DFT results

We ran DFT (PBEsol) on Na2CaPbO4 [P2/m] and found that its ρ_calc is 5.53 g cm⁻³. We ran anisotropic Eliashberg theory in r²SCAN on rock-salt SnP [Fm-3m] and found that its r2SCAN superconducting critical temperature from the anisotropic Eliashberg equations is 2.6 K. Experiment gives it a superconducting temperature of 2.8 K. We ran rev-vdW-DF2 on ZnBe(CN2)2 [C222] and found that its volume per atom is 11 Å³ per atom. When YbTiN2 [R-3m] is calculated with r2SCAN meta-GGA, the modulus of rigidity (G) is 161.5 GPa and the Young's modulus is 389 GPa.